Calculated properties

Calculations on MnO2 (110) [No. 87] (6.9 Å film) with HISS (remark: not the ground state) yield a computed energy band gap of 2.29 eV. As measured, bulk MnO2 (α, I4/m) has a band gap of 1.3 eV.

With HSE06, we obtain for Li3As [No. 71] a computed energy band gap of 1.76 eV.

Calculations on YPd2Si [No. 194] with AM05 yield a computed energy band gap of 0.00 eV.

With r2SCAN, we obtain for tetragonal MgF2 (110) (9.8 Å film) a computed energy band gap of 6.84 eV. In experiments on bulk MgF2 (P42/mnm), the band gap is 12.4 eV (reflectance).

Calculations on the (001) surface of Pt2GeSn [Pmmn] (13.7 Å film) with v2-sregTM yield a computed energy band gap of 0.00 eV.

Calculations on Ag2Cu3 [No. 166] with r2SCAN+D4 yield a computed energy band gap of 0.00 eV.

With HSE06, we obtain for Cs2MgCdAs2 [No. 115] a computed energy band gap of 1.27 eV.

With HISS, we obtain for K3HSe2O8 [No. 12] a computed energy band gap of 7.07 eV.